Task: estimate the r2SCAN meta-GGA result for CoPdNi$_2$ [R3m] (+2.4% biaxial strain in the (0001) plane).
Answer: mean atomic volume 12.2 Å³/atom

Q: What does HSE06 hybrid DFT give for delafossite PdCoO$_2$ (+0.8% biaxial strain in the (10-10) plane)?
A: The mean atomic volume is 10.3 Å³/atom.

Task: estimate the r2SCAN meta-GGA result for K$_2$CaIBr$_3$ [Cm] (+3% uniaxial strain along [010]).
Answer: mean atomic volume 35.6 Å³/atom

Task: estimate the DFT (PBEsol) result for FeGaPb [F-43m] (remark: not the ground state).
Answer: mean atomic volume 19.0 Å³/atom

Q: What does SevenNet-l3i5 (machine-learned potential) give for Rb$_2$Pd$_3$Se$_4$ [Fmmm]?
A: The mean atomic volume is 29.0 Å³/atom.

Q: What does vdW-DF2 give for B8 BaO?
A: The mean atomic volume is 22.2 Å³/atom.

Task: estimate the r2SCAN meta-GGA result for CaBi [P6$_3$/mmc] (-0.8% biaxial strain in the (0001) plane).
Answer: mean atomic volume 34.3 Å³/atom

Task: estimate the r2SCAN meta-GGA result for chalcopyrite CuAlS$_2$ [I-42d] (-3% biaxial strain in the (110) plane).
Answer: mean atomic volume 17.7 Å³/atom
In the lab, unstrained CuAlS2 (I-42d) shows a volume of 18.38 Å³/atom (diffraction).